Simulation summary

monoclinic Ag$_7$KMn$_2$O$_6$ (C2/m, no. 12) / r2SCAN meta-GGA / largest local magnetic moment (spin contribution) 3.590 μB
TiSi2 (I4/mmm) / PET-MAD-S 1.6 (machine-learned potential) / volume per atom 14 A^3/atom [measured: TiSi2 (Fddd): volume = 14.14 Å³/atom (diffraction)]
WMoSe2Te2 (P-6m2), +0.5% biaxial strain in the (0001) plane / rev-vdW-DF2 / ε$_⊥$ (normal to the (0001) plane) -0.246 %
Ti2S2SeTe (P3m1) / DFT (PBE) / electronic DOS in a window of about ±0.2 eV centered on the Fermi energy 0.474 states/eV per atom
tetragonal C$_{14}$GeSn (P$\bar{4}$m2, no. 115), (001) in-plane biaxial strain of -1% / DFT-LDA / E(ε) − E(0) 3.475 meV atom⁻¹ / mean in-plane stress (negative in compression) -7.749 GPa
trigonal Ge$_2$Ir$_2$NiSi (P3m1, no. 156) / DFT (PBE) (remark: doubtful: it includes the strain energy of another functional's geometry) / heat of formation -0.1 eV atom⁻¹
Mg6N2PSb (P4/mmm) / PET-OMat-S (machine-learned potential) / minimum optical phonon frequency ω$_{min}$ at the Γ point (imaginary modes negative) 122.7 cm⁻¹
tetragonal O$_6$OsSr$_2$Zr (P4/mmm, no. 123) / MACE-MPA-0 (machine-learned potential) / volume per atom 14 A^3/atom
tetragonal CGe$_2$Si$_2$Sn (I$\bar{4}$m2, no. 119), +1.6% (001) biaxial strain, out-of-plane dimension fixed / r2SCAN meta-GGA / mean in-plane stress (negative in compression) 3.039 GPa
orthorhombic HfSi$_4$Ta$_5$Zr$_2$ (Cmm2, no. 35) / MACE-MPA-0 (machine-learned potential) / heat of formation -0.6 eV atom⁻¹
cubic AlPtW$_6$ (Pm$\bar{3}$, no. 200) / MACE-MPA-0 (machine-learned potential) (remark: without LO-TO splitting) / highest optical phonon frequency at Γ 320 cm⁻¹
cubic BaCl2 (Fm-3m), +0.5% uniaxial strain along [001] / PBE+D3(BJ) / E(ε) − E(0) 0.106 meV atom⁻¹ / uniaxial stress (tension positive) 0.206 GPa
trigonal Al$_3$As$_5$Ga$_3$Sb (P3m1, no. 156), (0001) in-plane biaxial strain of -1% / DFT (PBEsol) / E(ε) − E(0) 2.258 meV atom⁻¹ / mean in-plane stress (negative in compression) -1.546 GPa
hexagonal C$_5$Mo$_3$Ta$_2$ (P$\bar{6}$m2, no. 187) / SevenNet-l3i5 (machine-learned potential) / heat of formation -0.2 eV atom⁻¹
tetragonal Al$_2$AsP (P$\bar{4}$m2, no. 115) / DFT (PBE) / static k value 11
tetragonal Li$_2$O$_7$PbSb$_2$ (I4/mmm, no. 139) / DFT (PBE) / volume per atom 13 A^3/atom
high quartz (silicon(IV) oxide), (11$\bar{2}$0) in-plane biaxial strain of -1.5% / BKS (force field) / volume per atom 14 A^3/atom [measured: unstrained SiO2 (P6222): volume = 13.23 Å³/atom (diffraction)]
tetragonal HfO$_8$Zr$_3$ (P$\bar{4}$m2, no. 115), (001) in-plane biaxial strain of +1.5% / DFT (PBEsol) / volume per atom 11 A^3/atom
orthorhombic BaGaMg$_{14}$ (Amm2, no. 38), (010) in-plane biaxial strain of -0.5% / DFT-LDA / electronic DOS in a window of about ±0.4 eV centered on the Fermi energy 0.476 states/eV per atom / E(ε) − E(0) 0.146 meV atom⁻¹ / mean in-plane stress (negative in compression) -0.289 GPa
trigonal SSeTi (P$\bar{3}$m1, no. 164), uniaxial strain ε = +0.8% along [11$\bar{2}$0] / PBE+D3(BJ) / volume per atom 19 A^3/atom
hexagonal MgNi$_4$Pb (P$\bar{6}$m2, no. 187), P = 10 GPa / CHGNet 0.3.0 (machine-learned potential) / volume per atom 13 A^3/atom
WC-type chromium monocarbide / DFT (PBEsol) / volume per atom 8 A^3/atom
orthorhombic Mg$_5$Pt$_5$Sr$_2$ (Amm2, no. 38) / DFT (PBE) (remark: doubtful: it includes the strain energy of another functional's geometry) / heat of formation -0.6 eV atom⁻¹
Mg6S5Se (P3m1), -1% biaxial strain in the (10-10) plane / SevenNet-0 (machine-learned potential) / E(ε) − E(0) 1.247 meV atom⁻¹ / mean in-plane stress (negative in compression) -0.840 GPa
monoclinic CoNi$_2$RuSi$_8$ (Cm, no. 8) / DFT (PBE) / volume per atom 14 A^3/atom
orthorhombic Ge$_5$SiSn$_4$ (Imm2, no. 44), (001) in-plane biaxial strain of +3% / GFN1-xTB (tight binding) / E(ε) − E(0) 11.85 meV atom⁻¹ / mean in-plane stress (negative in compression) 2.109 GPa
hexagonal BBaF$_2$GaO$_3$ (P$\bar{6}$2c, no. 190), fixed BaAlBO$_3$F$_2$ cell / SevenNet-0 (machine-learned potential) / bulk elastic modulus 77 GPa
rhombohedral C$_3$Si$_3$Sn$_2$Ti$_2$ (R3m, no. 160) / DFT (PBE) / electronic DOS in a window of about ±0.2 eV centered on the Fermi energy 0.468 states/eV per atom
monoclinic O$_4$VW (P2$_1$/c, no. 14), FM ordering / LDA+U / total magnetic moment per atom 0.4 μ_B/atom
cubic Ba$_2$O$_6$SnTi (Fm$\bar{3}$m, no. 225), P = 8 GPa / GW (G₀W₀@PBE) / theoretical E$_g$^dir 5.110 eV
rhombohedral Mg$_3$O$_8$Si$_2$Zn (R$\bar{3}$m, no. 166), (0001) in-plane biaxial strain of +1.6% / HSE06@PBE / theoretical bandgap energy 5.1 eV
tetragonal Co$_6$Ga$_2$Mn$_3$Si (I4/mmm, no. 139) / MACE-MPA-0 (machine-learned potential) / heat of formation -0.3 eV atom⁻¹